Benchmark for CaB2O4(II)

Density. Measurements give 2.89 g/cm³ (calciborite, calculated from X-ray cell). Calculations give 2.88 g/cm³ with DFT-r2SCAN and 2.87 g/cm³ with DFT-HSE06.

Volume. Experiment gives 10.35 Å³/atom (diffraction). Calculations give 10.34 Å³/atom with DFT-r2SCAN and 10.37 Å³/atom with DFT-HSE06.